Computed values

Q: What does HSE06 hybrid DFT give for LiPrW2O8 (space group P-1, #2) (remark: 4f levels left out)?
A: The calculated least direct gap is 5.24 eV.

Task: estimate the HSE06 hybrid DFT result for KIn2Br3 (space group Cmcm).
Answer: calculated least direct gap 2.12 eV

Q: What does HSEsol give for ZnAl2Te4 (space group I-4)?
A: The calculated least direct gap is 2.52 eV, the density is 4.99 g/cm³ and the energy above competing phases is -27 meV/atom.
When ZnAl2Te4 (I-4) is measured, the density is 4.95 g/cm³ (defect chalcopyrite, structure assignment uncertain).

Q: What does HSE06 hybrid DFT give for NaBiF4 (space group P3)?
A: The calculated least direct gap is 6.68 eV.

Task: estimate the r²SCAN+rVV10 result for Tl3PbXeF5 (space group P4/nmm, #129).
Answer: calculated least direct gap 3.65 eV

Q: What does HSE06 hybrid DFT give for PbCd2O4 (space group Pbam, #55)?
A: The calculated least direct gap is 1.31 eV.

Task: estimate the r²SCAN+U result for Rb2MnBr4 (space group I4/mmm, #139).
Answer: calculated least direct gap 4.22 eV

Task: estimate the HSE06 hybrid DFT result for TaBO4 (space group I41/a, #88).
Answer: calculated least direct gap 4.92 eV

Task: estimate the r²SCAN+U result for Fe(SO4)F2 (space group P4/n, #85).
Answer: calculated least direct gap 0.85 eV

Q: What does HSE06 hybrid DFT give for monoclinic BiMnO3 (space group C2/c, #15)?
A: The calculated least direct gap is 1.41 eV and the density is 8.44 g/cm³.
As measured, it has a band gap of 0.9 eV (monoclinic distorted perovskite, powder, soft X-ray emission and absorption). As measured, BiMnO3 (perovskite) has a density of 8.43 g/cm³ (from unit-cell volume).

Task: estimate the HSE06 hybrid DFT result for Na2GeSe3 (space group C2/m, #12).
Answer: calculated least direct gap 3.00 eV
In the lab, Na2GeSe3 (P21/c) shows a band gap of 2.6 eV (absorption edge in optical transmission).

Task: estimate the HSE06 hybrid DFT result for Li4MgTe3 (space group P-43m, #215).
Answer: calculated least direct gap 0.98 eV